C14H18Cl2CrN2 (P-1): theory against experiment

Volume. Calculations give 9.74 Å³/atom with r2SCAN+rVV10. Experiment gives 10.42 Å³/atom (203 K, diffraction).